First-principles data

hafnium platinum sulfide (HfPt₃S₈) [C2/m, no. 12], with the lattice vectors of HfPt₃Se₈ by DFT-HSE06 -> computed smallest direct gap 1.761 eV
HFeO2 [P-1], at 4 GPa by revTPSS -> volume 8.7 Å³/atom; vs measured: HFeO2 (Cmc21) at ambient pressure: volume 9.32 Å³/atom (diffraction)
palladium sulfide (PdS₂) [Pa3̄, no. 205], with the lattice vectors of PdSe₂ by DFT-PBEsol -> density of states within about 0.4 eV of the Fermi level 0.603 states/eV per atom
gamma-TiAl by SCAN -> formation energy -0.45 eV/atom; vs measured: formation enthalpy -72.7 kJ/mol
rhombohedral CdTiO₃ by DFT-HSE06 -> computed smallest direct gap 4.775 eV; vs measured: CdTiO3 (R-3): band gap 4.0 eV (film, 151.04 nm, UV-Vis transmission)
B2 VMn by DFT (LDA) -> density of states at the Fermi level 0.289 states/eV per atom, mean Fermi velocity 6.093 10⁵ m/s
aluminum antimonide (AlSb) [P4/nmm, no. 129] by PET-OMAD-S (machine-learned potential) (remark: doubtful: it includes the strain energy of another functional's geometry) -> formation energy 0.17 eV/atom; vs measured: AlSb (cubic, F-43m): formation enthalpy -50.2 kJ/mol (298 K)
platinum tantalum selenide (Pt₃Ta₂Se₈) [Pbam, no. 55], (001) in-plane biaxial strain of -3% by DFT-PBEsol -> computed band gap 0.50 eV